First-principles data

According to r2SCAN+U, Sr2LaCoO5 (Ccce) has a volume of 15.0 Å³/atom.
At the DFT (r2SCAN) level, rock-salt SrSe (Fm-3m) shows a volume of 30.9 Å³/atom. Experimentally, it has a volume of 30.23 Å³/atom (diffraction).
At the DFT (r2SCAN) level, AlIBr2 (P3_112) shows a volume of 29.1 Å³/atom.
At the r2SCAN+rVV10 level, YSe2F (P21/m) shows a volume of 22.7 Å³/atom.
According to r2SCAN+rVV10, Pt3Se2 (P-1) has a volume of 18.2 Å³/atom.
At the DFT (r2SCAN) level, BaPbLa2Ni2Ru2O12 (R3) shows a volume of 12.3 Å³/atom.
At the DFT (r2SCAN) level, Eu3Hf3Sb4 (P-31m) shows a volume of 29.0 Å³/atom.
At the r2SCAN+U level, CdMnO3 (R-3c) shows a volume of 10.3 Å³/atom.
At the DFT (r2SCAN) level, Nb4V3Mn11 (P-3m1) shows a volume of 14.0 Å³/atom.
At the DFT (r2SCAN) level, Al2Si (Cmcm) shows a volume of 17.6 Å³/atom.
At the DFT (r2SCAN) level, TaPtCu (Pnma) shows a volume of 14.9 Å³/atom.
At the r2SCAN+rVV10 level, GaHfSbO6 (P4_2nm) shows a volume of 11.3 Å³/atom.